DFT results

Experimentally, InP (F-43m) has a bulk modulus of 71 GPa (from measured elastic constants).
Q: What does GFN1-xTB (tight binding) give for cubic InP (F-43m, No. 216)?
A: The bulk modulus is 68 GPa.

Task: estimate the PBE+D3(BJ) result for Al3PAs2 (P3m1, No. 156).
Answer: bulk modulus 77 GPa

Q: What does GFN1-xTB (tight binding) give for WSSe (R3m, No. 160)?
A: The bulk modulus is 61 GPa.

Task: estimate the LDA result for Cs4SnS4 (P-43m, No. 215).
Answer: bulk modulus 25 GPa

Task: estimate the GGA-PBEsol result for YScP2 (P4/mmm, No. 123).
Answer: bulk modulus 96 GPa

Task: estimate the PET-OMat-S (machine-learned potential) result for MnZr2Al (Fm-3m, No. 225).
Answer: bulk modulus 125 GPa

Task: estimate the revPBE result for AuPd3 (Pm-3m, No. 221) (on the lattice of AuAg3).
Answer: bulk modulus 73 GPa

Task: estimate the PET-OMat-S (machine-learned potential) result for Zn2SSe (Cm, No. 8).
Answer: bulk modulus 62 GPa

Task: estimate the GGA-PBEsol result for SnHgSeTe (Pmm2, No. 25).
Answer: bulk modulus 39 GPa

Q: What does PET-OMat-S (machine-learned potential) give for NiRuAl5 (R3m, No. 160)?
A: The bulk modulus is 112 GPa.

Q: What does r²SCAN give for CaMg2N2 (P-3m1)?
A: The bulk modulus is 112 GPa.

Q: What does GGA-PBEsol give for Li3PbGaTe4 (P-43m, No. 215)?
A: The bulk modulus is 33 GPa.